First-principles data

Formula & Symmetry & System & Functional & Result & experimental value \\
\hline
CdMg2Sb6Sr3Zn3 & P31m & - & r2SCAN & calculated band gap 0.4 eV & - \\
H4NO3W & P-4m2 & - & r2SCAN & formation energy -1.2 eV per atom & - \\
Rb2(OH)I & P4mm & - & HSE06 & calculated band gap 4.4 eV & - \\
ilmenite-type NaNbO3 & R-3 & - & r²SCANh & calculated band gap 5.5 eV & NaNbO3 (Pbcm): optical gap = 3.5 eV (at an unstated temperature, by electron energy-loss spectroscopy, on a polycrystal) \\
As10Co9Cs5Cu & P-1 & - & r2SCAN & largest atomic moment 1.20 μB; magnetisation 0.00 T; size of the spin polarisation at Fermi level 0.00 % & - \\
HfO8SrV2 & P-1 & - & r2SCAN & bulk modulus 103 GPa & - \\
NbSiTaTe4 & P21/c & temperature: 300 & r²SCAN+rVV10 & lattice thermal conductivity in r2SCAN with dispersion forces at 300 K in the best direction 17.5 W/(m K); mean lattice thermal conductivity with one isotope of each element at 300 K by the Boltzmann equation in r2SCAN 12.24 W/(m K); share of the heat-carrying phonons' scattering that is by four-phonon collisions at 300 K by the Boltzmann equation in r2SCAN 3.0 %; free path beyond which half of the heat is carried at 300 K by the Boltzmann equation in r2SCAN 97.5 nm; lattice thermal conductivity along a at 300 K by the Boltzmann equation in r2SCAN 2.49 W/(m K); lattice thermal conductivity along b at 300 K by the Boltzmann equation in r2SCAN 17.07 W/(m K) & - \\
N8Sc3TaZr3 & P2/m & - & r2SCAN & bulk modulus 214 GPa & - \\
La3Li4Pt4 & Immm & (121) facet & r2SCAN & surface energy 0.9 J/m² & - \\
monoclinic Ga2Se3 & - & - & r²SCANh & calculated band gap 2.2 eV & band gap = 1.98 eV (β, 300 K, indirect, optical absorption) \\
Cd2HgS2Se & Imm2 & - & r²SCAN+rVV10 & shear modulus 14 GPa; Young's modulus 40 GPa & - \\
LiN2Rb & Pmmm & - & r2SCAN & largest atomic moment 0.15 μB; magnetisation 0.00 T; size of the spin polarisation at Fermi level 0.00 %; lead of parallel spins over the best other order -18 meV per magnetic atom & - \\